According to BEEF-vdW, with its ensemble's spread, GdPt (space group Pnma) has an enthalpy of formation of -1.2 eV/atom. In the lab, GdPt (Pnma) shows a formation enthalpy of -218.6 kJ/mol (powder, direct synthesis calorimetry).
According to r2SCANh, zincblende BeTe has a calculated bandgap of 2.8 eV. Experiment gives it a band gap of 2.8 eV (zinc blende, 300 K, indirect, optical reflection).
According to vdW-DF-cx, alpha-Hg3K2S8Sn2 has an enthalpy of formation of -0.6 eV/atom.
According to PBE+D3, hcp Zr has a cell volume per atom of 22 A^3/atom. In the lab, it shows a volume of 23.28 Å³/atom (diffraction).